Calculated properties

SSiZr (space group P4/nmm, tetragonal) by r2SCAN, harmonic (remark: the same as without the splitting, since it is a metal in r²SCAN) => highest phonon at Γ with LO-TO splitting 345 cm⁻¹
MAX-phase AlNTi2 by r2SCAN+D4 => bulk modulus 171 GPa [measured: bulk modulus = 169 GPa (MAX phase)]
Cu2O2Sr (space group I4_1/amd, tetragonal), geometry: r2SCAN by DD-RSH-CAM with spin-orbit coupling => calculated least direct gap 4.26 eV [measured: band gap = 3.34 eV (polycrystal, spectroscopic ellipsometry)]
chalcopyrite MgP2Si, geometry: r2SCAN by HISS => calculated band gap 2.30 eV [measured: band gap = 2.34 eV (chalcopyrite, UV-vis-NIR transmittance)]
bixbyite O3Y2 by optB86b-vdW => lattice constant a 10.600 Å [measured: a = 10.604 Å (bixbyite)]
CaTe2O5 (space group P21/c) by r2SCAN0 => static dielectric constant 11.8 [measured: CaTe2O5 (phase not stated): static permittivity = 19.3 (ceramic, at 10 GHz)]
CuGd2O4 (space group I4/mmm, tetragonal), geometry: r2SCAN+U by r2SCAN+U with independent particles and HSE06's gap, at long wavelengths => refractive index 2.17, birefringence 0.270
orthorhombic AlGdO3 by r2SCAN, Reuss's bound at 300 K => bulk modulus 194 GPa [measured: bulk modulus = 191 GPa (orthorhombic perovskite, single crystal, single-crystal XRD)]
rock-salt CaSe (space group Fm-3m, cubic), lattice parameters and atomic positions from r2SCAN+rVV10 by r2SCAN0 => calculated band gap 3.94 eV [measured: band gap = 3.85 eV]
wolframite InNbO4 by optB86b-vdW => bulk modulus 169 GPa [measured: bulk modulus = 179 GPa (powder, synchrotron X-ray diffraction under pressure)]
Tl2SnS3 (space group C2/m) by MS2 => volume 27.9 Å³ per atom [measured: volume = 27.15 Å³/atom (diffraction)]
B2 CuZn by MS2 => volume 12.2 Å³ per atom [measured: volume = 12.77 Å³/atom (diffraction)]
GeP4Rb4S12 (space group C2/c, monoclinic) by r2SCAN+D4 => lattice constant a 12.283 Å, lattice constant b 8.056 Å, lattice constant c 23.639 Å, cell angle β 100.44 degrees
BiErO9W2 (space group Pnma, orthorhombic) by PBE => formation energy -2.33 eV per atom
rock-salt PbSe by HSE06 => calculated band gap 0.79 eV [measured: band gap = 0.27 eV (cubic, 300 K)]
NaMnF3 (space group Pnma) by vdW-DF-cx => isotropic shear modulus 26.1 GPa, isotropic Young's modulus 68.6 GPa, isotropic Poisson's ratio 0.312, elastic constant C11 111 GPa, elastic constant C12 41.5 GPa, elastic constant C13 49.9 GPa
shandite-type Co3S2Sn2 by LDA => volume 14.6 Å³ per atom [measured: volume = 15.54 Å³/atom (diffraction)]
O4PYb (space group I4_1/amd, tetragonal) by BLYP => formation energy -2.73 eV per atom [measured: formation enthalpy = -1937 kJ/mol (powder, 298 K, oxide-melt drop solution calorimetry)]
triclinic MoO4Zn by r2SCANh => volume 14.3 Å³ per atom [measured: volume = 14.27 Å³/atom (diffraction)]
chalcopyrite ZnGeP2 (space group I-42d) by vdW-DF-cx => calculated least direct gap 1.32 eV [measured: smallest direct gap = 2.37 eV (chalcopyrite, 298 K)]
rock-salt CoO (space group Fm-3m, cubic) by RPBE (remark: the same as without the splitting, since it is a metal in RPBE) => highest phonon at Γ with LO-TO splitting 293 cm⁻¹ [measured: zone-centre LO phonon = 542 cm⁻¹ (NaCl structure)]
P2Se6Sn2 (space group P2_1/c, monoclinic) by BLYP (remark: it relaxed far from the starting structure) => formation energy -0.21 eV per atom
hexagonal B2Re (space group P6_3/mmc, hexagonal) by vdW-DF-cx => isotropic shear modulus 277 GPa, isotropic Young's modulus 656 GPa, isotropic Poisson's ratio 0.185, elastic constant C11 647 GPa, elastic constant C12 166 GPa, elastic constant C13 129 GPa [measured: shear modulus = 273 GPa (hexagonal B2Re type, 295 K, resonant ultrasound spectroscopy), Young's modulus = 642 GPa (polycrystal, 300 K, resonant ultrasound spectroscopy), Poisson's ratio = 0.163 (polycrystal, 300 K, resonant ultrasound spectroscopy), C11 = 674 GPa (hexagonal B2Re type, 295 K, resonant ultrasound spectroscopy), C12 = 192 GPa (hexagonal B2Re type, 295 K, resonant ultrasound spectroscopy), C13 = 185 GPa (295 K, resonant ultrasound spectroscopy)]
FeSi-type CrSi by r2SCANh => lattice constant a 4.639 Å [measured: a = 4.629 Å (B20 (FeSi type), X-ray diffraction)]